First-principles data

| compound | space group | system | functional | remark | result | measured |
|---|---|---|---|---|---|---|
| La<sub>4</sub>SbTe<sub>3</sub> | Cmmm, no. 65 | - | HSE06 | - | enthalpy of formation -1.8 eV/atom | - |
| monoclinic magnesium tungstate | - | uniaxial strain ∥ [010]: -0.5% | SCAN | - | atomic volume 11 Å3/atom | unstrained MgWO4 (P2/c): volume 10.98 Å³/atom (diffraction) |
| Fe<sub>2</sub>Al | P-3m1, no. 164 | - | LDA | without LO-TO splitting | top zone-centre optical mode 348 1/cm | - |
| IrPtNiSi<sub>3</sub> | Pmm2, no. 25 | - | PBEsol | - | volumetric mass density 10.49 g/cm3; nearest-neighbor distance averaged over all atoms 2.370 angstrom; cell length a 3.075 angstrom; cell parameter along the b axis 4.062 angstrom; c 6.718 angstrom; mean Ir-site bond distance (CN = 8) 2.571 angstrom | - |
| zirconium tritelluride | P4/mmm, no. 123 | - | HSE06 | doubtful | D(E) averaged from about 0.2 eV below to about 0.2 eV above E<sub>F</sub> 0.759 states/eV per atom; Fermi-surface average of v<sub>F</sub> 5.980 10⁵ m/s | - |
| CrMnPt<sub>4</sub>Al<sub>2</sub> | P4mm, no. 99 | - | PET-OMat-S (machine-learned potential) | - | Hill-averaged shear modulus G<sub>H</sub> 73.50 GPa; E<sub>Hill</sub> 194.1 GPa; elastic modulus C<sub>11</sub> 236.4 GPa; elastic modulus C<sub>12</sub> 147.7 GPa; elastic modulus C<sub>13</sub> 147.2 GPa; elastic modulus C<sub>33</sub> 266.5 GPa | - |
| MoPd<sub>4</sub> | I4/m, no. 87 | +3% biaxial (001) strain at constant perpendicular cell length | MACE-MPA-0 (machine-learned potential) | - | strain energy per atom 31.13 meV/atom; average in-plane normal stress (+ tensile, − compressive) 9.972 GPa | - |
| Pb3SnTe4 | C2/m | - | r2SCAN | - | shortest Te–X distance (X in the first shell) 3.203 angstrom; distance from Te to its farthest first-shell neighbor 3.276 angstrom | - |
| SnTaMoS6 | P3m1 | at 1.5 GPa | r2SCAN+rVV10 | - | atomic volume 19 Å3/atom | - |
| LaY<sub>2</sub>Fe<sub>9</sub> | R-3m, no. 166 | - | PBEsol | - | theoretical band gap E<sub>g</sub> 0.0 eV | - |
| TiMo<sub>15</sub> | Pm-3m, no. 221 | - | HSE06 | - | atomic volume 15 Å3/atom | - |
| Mg3RuPd2InGa2 | Amm2 | - | r2SCAN+rVV10+SOC | - | D(E) averaged from about 0.2 eV below to about 0.2 eV above E<sub>F</sub> 0.340 states/eV per atom | - |